Compound	Space group	Case	Theory	Result	experimental value
Fr2CuAgO4	Amm2, No. 38	+1% uniaxial deformation along [100]	HSE06	length of lattice vector a 5.759 angstrom; cell length b 5.507 angstrom; c 12.44 angstrom; mass density 5.734 g/cm³; average nearest-neighbor distance 2.144 angstrom; shortest O nearest-neighbour distance 1.828 angstrom	-
CsLaCdTe3	Cmcm, No. 63	-	r2SCAN	length of lattice vector a 4.698 angstrom; cell length b 17.03 angstrom; c 12.30 angstrom; mass density 5.174 g/cm³; average nearest-neighbor distance 3.084 angstrom; average distance d_avg from Cd to the 4 nearest atoms 2.865 angstrom	a = 4.639, b = 16.702, c = 12.168 Å (293 K, diffraction, on the paper's own axes), density 5.404 g/cm³ (orthorhombic, calculated from X-ray cell)
MgTaCo2	P4/mmm	+0.8% biaxial strain in the (001) plane	r2SCAN	length of lattice vector a 3.064 angstrom; c 6.169 angstrom; mass density 9.265 g/cm³; average nearest-neighbor distance 2.617 angstrom; shortest Mg nearest-neighbour distance 2.753 angstrom; largest Mg–ligand distance in the first coordination shell 3.085 angstrom	-
tetragonal lead titanium oxide	-	-	r2SCAN	length of lattice vector a 3.842 angstrom; mass density 7.599 g/cm³; average nearest-neighbor distance 1.982 angstrom; shortest Pb nearest-neighbour distance 2.477 angstrom; largest Pb–ligand distance in the first coordination shell 2.810 angstrom	a = 3.89, c = 4.13 Å (tetragonal perovskite, 300 K, diffraction), density 7.94 g/cm³ (tetragonal, calculated from crystal structure)
rock-salt BaO	Fm-3m	-	r2SCAN	length of lattice vector a 5.544 angstrom; mass density 5.976 g/cm³; average nearest-neighbor distance 2.772 angstrom; minimum distance from Ba to any other atom 2.772 angstrom	a = 5.534 Å (cubic), density 5.992 g/cm³ (cubic, single crystal, 298 K)
TiNbCN	R-3m, No. 166	-	r2SCAN	length of lattice vector a 3.086 angstrom; c 30.40 angstrom; mass density 6.627 g/cm³; average nearest-neighbor distance 2.166 angstrom	-
RuGe2	C2/m, No. 12	+0.5% uniaxial deformation along [100]	r2SCAN	length of lattice vector a 9.044 angstrom; cell length b 3.087 angstrom; c 7.684 angstrom; mass density 8.738 g/cm³; average nearest-neighbor distance 2.494 angstrom; shortest Ge nearest-neighbour distance 2.418 angstrom	-
Ti2PtAl5	Cmmm, No. 65	-	r2SCAN	length of lattice vector a 7.673 angstrom; cell length b 8.020 angstrom; c 3.948 angstrom; mass density 5.820 g/cm³; average nearest-neighbor distance 2.691 angstrom	-
Cd3ZnSe3Te	Cm, No. 8	P = 3 GPa	HSE06	length of lattice vector a 15.80 angstrom; cell length b 4.245 angstrom; c 7.388 angstrom; mass density 5.808 g/cm³; average nearest-neighbor distance 2.552 angstrom; shortest Se nearest-neighbour distance 2.452 angstrom	-
HfTa3Nb4	P4/mmm, No. 123	-	PBEsol	length of lattice vector a 4.662 angstrom; c 6.623 angstrom; mass density 12.61 g/cm³; average nearest-neighbor distance 2.845 angstrom	-
Ba2MgIn3	Cm, No. 8	-	r2SCAN	length of lattice vector a 12.29 angstrom; cell length b 5.233 angstrom; c 8.632 angstrom; mass density 5.384 g/cm³; average nearest-neighbor distance 3.210 angstrom; β (conventional cell) 134.4 degrees	-
Mg2Zn3Te5	I-4m2, No. 119	+1.5% uniaxial deformation along [110]	r2SCAN	length of lattice vector a 4.429 angstrom; c 31.34 angstrom; mass density 4.770 g/cm³; average nearest-neighbor distance 2.692 angstrom; shortest Zn nearest-neighbour distance 2.668 angstrom; largest Zn–ligand distance in the first coordination shell 2.671 angstrom	-
Ba4SbSe2Br	I4/mmm, No. 139	-	r2SCAN	length of lattice vector a 6.792 angstrom; c 13.64 angstrom; mass density 4.796 g/cm³; average nearest-neighbor distance 3.377 angstrom; average distance d_avg from Ba to the 6 nearest atoms 3.401 angstrom	-
WFe2Ni	P4/mmm, No. 123	-	r2SCAN	length of lattice vector a 3.600 angstrom; c 3.660 angstrom; mass density 12.40 g/cm³; average nearest-neighbor distance 2.546 angstrom; shortest W nearest-neighbour distance 2.546 angstrom; largest W–ligand distance in the first coordination shell 2.567 angstrom	-
La6LuScO2	Fm-3m, No. 225	-	r2SCAN	length of lattice vector a 10.29 angstrom; mass density 6.611 g/cm³; average nearest-neighbor distance 2.786 angstrom; shortest Lu nearest-neighbour distance 3.639 angstrom; largest Lu–ligand distance in the first coordination shell 3.639 angstrom	-
platinum(IV) selenide (PtSe2)	C2/m, No. 12	-	rVV10	length of lattice vector a 6.577 angstrom; cell length b 3.797 angstrom; c 11.09 angstrom; mass density 8.633 g/cm³; average nearest-neighbor distance 2.565 angstrom; average distance d_avg from Se to the 3 nearest atoms 2.567 angstrom	PtSe2 (P-3m1): density 9.53 g/cm³